Tb₂Ni₂Cd (space group Cmmm, No. 65) / DFT (r2SCAN) / formation enthalpy -0.45 eV/atom
Rb2SnGeO3 (space group P213) / DFT (r2SCAN) / mass per unit volume 4.46 g/cc / cohesive energy Ec 4.02 eV/atom
HoNiC2 (space group Amm2) / DFT (r2SCAN) / mass per unit volume 8.65 g/cc / energy above the lowest-energy combination of other phases -81 meV/atom / density of states at the Fermi energy 0.26 per eV per atom
Ruddlesden–Popper Cs₂SnI₂Cl₂ (space group I4/mmm, No. 139) / DD-r2SCANH with spin-orbit coupling / computed band gap Eg 2.62 eV; vs lab value: optical gap = 2.62 eV (powder, diffuse reflectance)
1:1:1 F/H/N-terminated diamond (111) surface / VASP (PBE) (remark: counted from the hydrogen-terminated face) / induced surface stress 5.47 N/m
PrCoSn₃ (space group I4mm, No. 107) / DFT (r2SCAN) / formation enthalpy -0.37 eV/atom
Ti₃Nb₂Ge₃ (space group P3, No. 143) / DFT (r2SCAN) (remark: the magnetic order is undecided) / largest atom-resolved magnetic moment 0.19 μB / μ_0M_s 0.06 T / magnitude of the spin polarization at the Fermi level 28 % / magnetic energy difference ΔE = E_other − EFM (lowest-energy other order) 2 meV per magnetic atom
three-coordinate oxygen vacancy neighboring titanium and strontium in HfO₂ at a relative chemical potential Δμ(O) of −4.5 eV / our DFT code (r2SCAN, Freysoldt) (remark: Fermi level 2 eV below the conduction edge) / formation energy (E_form) 2.37 eV
RbH (space group Pm-3m) / DFT (r2SCAN) / volume per atom 22.8 Å3/atom; vs lab value: RbH (Fm-3m): volume = 27.35 Å³/atom (298 K, diffraction)
doped Si layer (d = 22 nm, N_P = 4×10²⁰ cm⁻³) on a substrate with N_In = 1×10¹⁸ cm⁻³ after t = 0.0018 s at T = 1250 °C / r2SCAN solubility by mass action in a pair-diffusion simulation / N_active at the surface 30.5 10¹⁹ cm⁻³
Tl₂Pb₃Cl₁₂ (space group P-3, No. 147) / r2SCAN+rVV10 / mass per unit volume 5.00 g/cc / energy above the lowest-energy combination of other phases 59 meV/atom / cohesive energy Ec 2.91 eV/atom
Sr in a 1000 nm Ga₂₁In₁₅N₃₆ layer doped at 1 × 10¹⁸ cm⁻³ / HSE06 multiphonon and radiative capture in SRH statistics / log₁₀ of the Shockley-Read-Hall (SRH) carrier lifetime -8.97 s